Simulation summary

Calculations on SnHgTeSe (Cm) with mTASK yield a direction-averaged hole mass mh (harmonic mean) of 0.637 m_0.
Calculations on orthorhombic Cu3SrO4 (Cmmm) with r2SCAN+D3(BJ)-ATM yield a largest atomic spin magnetic moment of 0.573 Bohr magnetons.
With r²SCAN, we obtain for trigonal Mg2BaSb2 (P-3m1) a computed bandgap energy of 1.2 eV.
With OFR2, we obtain for hexagonal CrB2 (P6_3/mmc) a V/N of 8 Å^3/atom. As measured, CrB2 (P6/mmm) has a volume of 7.82 Å³/atom (diffraction).
With r²SCAN, we obtain for Mg2SiS4 (Fd-3m) (remark: without LO-TO splitting) a top zone-centre optical mode of 470 cm^-1.
With r²SCAN, we obtain for InAl5N6 (P31m) a polycrystalline shear modulus in the Voigt-Reuss-Hill approximation of 117.6 GPa, a modulus of elasticity (Hill average) of 294.9 GPa, a c11 of 371.0 GPa, a c12 of 132.2 GPa and a c13 of 104.2 GPa.
Calculations on monoclinic Cu2FeCa3O6 (C2/m) with r²SCAN yield an average DOS within approximately ±0.4 eV of the Fermi level of 0.138 states/eV per atom, a spin polarization around the Fermi energy of -13.78 % and a largest atomic spin magnetic moment of 2.797 Bohr magnetons.
With HSE06, we obtain for BiTaO4 (I41/amd) (on the lattice of BiVO4) a computed bandgap energy of 3.7 eV. As measured, unstrained BiTaO4 (phase not stated) has a band gap of 2.6 eV.
With r²SCAN, we obtain for tetragonal SrNa2SbF (P4/mmm) a ΔEf of -1.8 eV/atom.
Calculations on zinc-blende CdSe (F-43m) (+2% biaxial strain parallel to (110)) with AM05 yield a total energy per atom referenced to zero strain of 5.628 meV per atom and an average in-plane normal stress (+ tensile, − compressive) of 1.565 GPa.
With r²SCAN, we obtain for orthorhombic Sc3N2S (Immm) a V/N of 13 Å^3/atom.
With PBEsol+D3, we obtain for corundum-type In2S3 a V/N of 22 Å^3/atom. In the lab, In2S3 (R-3c) shows a volume of 21.83 Å³/atom (diffraction).